Computed values

1. trigonal Hg1 Mg5 S2 Te4 (P3m1, #156): PET-OMat-S (machine-learned potential) second-order elastic constant C44 12.07 GPa, polycrystalline Poisson's ratio ν (Hill average) 0.353, polycrystalline P-wave velocity 3.687 km s⁻¹, polycrystalline transverse sound velocity 1.755 km s⁻¹, elastic-constant Debye temperature TD 187.5 K
2. triclinic CuSeO3 (copper(II) selenite) (P-1, #2): vdW-DF-cx (remark: not the ground state) calculated E_gap 0.0 eV; vs experimental value: CuSeO3 (phase not stated): band gap = 3.9 eV
3. monoclinic La1 Na1 S1 Se1 (C2/m, #12): PBEsol+D3(BJ) hole conductivity effective mass (directional harmonic mean) 0.790 m_0, excess enthalpy over a mechanical mixture of R-3m NaLaSe2 and R-3m NaLaS2 4.167 meV/atom
4. orthorhombic Au2 Cs1 Rb1 Se2 (Amm2, #38): mBEEF average volume per atom 37 A^3/atom
5. NaAgSe (Cmme): TASK hole conductivity effective mass (directional harmonic mean) 1.188 m_0
6. tetragonal Ga2 Sc3 Zn1 (P4/mmm, #123): PET-OMAD-S (machine-learned potential) modulus of rigidity (Hill average) 43.29 GPa, aggregate Young's modulus Y (VRH) 110.2 GPa, second-order elastic constant C11 107.5 GPa, second-order elastic constant C12 65.16 GPa, second-order elastic constant C13 69.05 GPa, second-order elastic constant C33 103.7 GPa
7. TaMoB2 (Amm2): DFT (r2SCAN) electronic density of states near the Fermi level (within about 0.2 eV) 0.362 states/eV per atom, average electron speed at the Fermi level 5.867 10⁵ m/s, intraband plasma frequency ωp (isotropic average) 6.015 eV, product of resistivity and electron mean free path, averaged over directions 9.320 10⁻¹⁶ Ω m²
8. rhombohedral Al2 As1 In3 Sb4 (R3m, #160), biaxially strained by -1% in the (0001) plane: hybrid DFT (HSE06) calculated Eg^dir 0.340 eV
9. MgZn5Se4Te2 (P31m): optB88-vdW electron effective mass m* 0.12 m_0
10. PtAu2In (I-4m2): DFT-LDA electronic density of states near the Fermi level (within about 0.2 eV) 0.315 states/eV per atom, average electron speed at the Fermi level 9.168 10⁵ m/s
11. monoclinic Ag1 Cu2 Fr1 Se2 (C2/m, #12), biaxially strained by +1% in the (010) plane: DFT (r2SCAN) (remark: without LO-TO splitting) maximum zone-center phonon frequency (no LO-TO splitting) 326 cm⁻¹
12. cubic Al4 N1 P3 (P-43m, #215): GFN1-xTB (tight binding) modulus of rigidity (Hill average) 36.56 GPa, aggregate Young's modulus Y (VRH) 94.08 GPa, frequency of the highest optical mode at Γ in the computed cell 382.9 cm⁻¹, polycrystalline Poisson's ratio ν (Hill average) 0.287, HV (empirical estimate) 5.520 GPa, polycrystalline P-wave velocity 7.250 km s⁻¹
13. trigonal Al1 Ga1 N2 (P3m1, #156): PBEsol on HSE06 bands + SOC electron mobility averaged over all directions at 300 K 1138 cm²/Vs, electron mobility perpendicular to the c axis at 300 K 1222 cm²/Vs, μn (∥ c, T = 300 K) 970.5 cm²/Vs, average electron mobility in the strained plane at 300 K 1096 cm²/Vs, μe at 300 K (⊥ strained plane) 1222 cm²/Vs, hole mobility at 300 K averaged over x, y and z 42.90 cm²/Vs; vs experimental value: Al0.5Ga0.5N (alloy, P63mc): electron mobility = 33.6 cm²/(V s) (film, doped, 1.4e+18 carriers per cm³, 295 K, Hall mobility, van der Pauw Hall effect), electron mobility = 74 cm²/(V s) (film, 4.4e+18 carriers per cm³, n-type, Si-In co-doped); Al0.5Ga0.5N (alloy, wurtzite, P63mc): hole mobility = 2.7 cm²/(V s) (film, 2.2e+17 carriers per cm³, p-type, Mg-doped, on AlN/sapphire template)
14. zinc-blende manganese monoxide: hybrid DFT (HSE06) average volume per atom 14 A^3/atom; vs experimental value: MnO (Fm-3m): volume = 10.97 Å³/atom (diffraction)
15. trigonal Cd3 Pb1 S2 Te2 (P3m1, #156): DFT (r2SCAN) density 5.588 g/cm3, ⟨dNN⟩ 2.710 Å, unit cell dimension a 4.358 Å, c-axis length 15.61 Å, average of the 4 shortest interatomic distances from the Pb site 3.055 Å
16. LaNiGe (I41md): DFT (r2SCAN) average volume per atom 21 A^3/atom
17. rhombohedral S1 Te1 W1 (R3m, #160), biaxially strained by -1% in the (0001) plane: r2SCAN+rVV10 ΔE vs. the undeformed cell 3.120 meV/atom, average in-plane stress (tensile positive) -2.284 GPa
18. trigonal Cl6 Ga1 Pb1 Tl1 (P3, #143): PET-MAD-S 1.6 (machine-learned potential) second-order elastic constant C44 1.58 GPa, polycrystalline Poisson's ratio ν (Hill average) 0.343
19. AlBNP (Pmc21), +3% biaxial strain in the (100) plane: DFT-LDA calculated Eg^dir 0.925 eV
20. Ti2TaGe6 (C222): r2SCAN-L formation energy -0.3 eV atom⁻¹
21. rhombohedral Cd4 Mg1 Se5 (R-3m, #166): hybrid DFT (HSE06) calculated E_gap 0.7 eV
22. ScAg2Al3 (P6/mmm): PET-OMat-S (machine-learned potential) bulk modulus 89 GPa
23. cubic In1 Mg4 Nb1 O8 (F-43m, #216): LAK formation energy -2.8 eV atom⁻¹
24. rhombohedral Al3 Bi3 Cs2 H3 K1 (R3, #146): r2SCAN+D3(BJ) formation energy -0.4 eV atom⁻¹
25. trigonal Cl6 Rb1 Sb1 Sr1 (P312, #149), in the RbCaSbCl6 lattice: r2SCAN0 calculated Eg^dir 5.335 eV
26. monoclinic Cd2 Cs2 Sn1 Te4 (C2/m, #12): DFT-LDA calculated Eg^dir 1.171 eV
27. monoclinic Bi1 Lu1 O4 (P2/c, #13): r2SCAN0 calculated Eg^dir 3.100 eV
28. EuMn2Bi2 (P-3m1): DFT (PBEsol) (remark: not the ground state) average volume per atom 27 A^3/atom
29. rhombohedral Hf1 Li2 O6 W1 (R-3, #148): hybrid DFT (HSE06) elastic-constant Debye temperature TD 543.9 K
30. tetragonal Bi4 Cd1 Mg1 Sn2 (I-4, #82): PBEsol+D3(BJ) calculated E_gap 0.0 eV
31. delta′-niobium mononitride, uniaxially strained by +0.75% along [1-100]: DFT (r2SCAN) (remark: without LO-TO splitting) maximum zone-center phonon frequency (no LO-TO splitting) 661 cm⁻¹
32. trigonal C2 Ta1 Ti3 (P-3m1, #164): DFT (PBEsol) average volume per atom 13 A^3/atom